How well do first-principles methods describe Tl2In2SeS3 (C2/c)?

Band gap
- calculated, r2SCAN+rVV10: 1.70 eV
- calculated, DD-RSH-CAM with spin-orbit coupling: 2.22 eV
- calculated, HSE06: 2.06 eV
- expt.: 2.18 eV (layered, TlInS2 structural analog, 300 K, optical transmission and reflection)

Direct gap
- calculated, HSE06: 2.06 eV
- expt.: 2.42 eV (smallest direct gap, layered, TlInS2 structural analog, 300 K, optical transmission and reflection)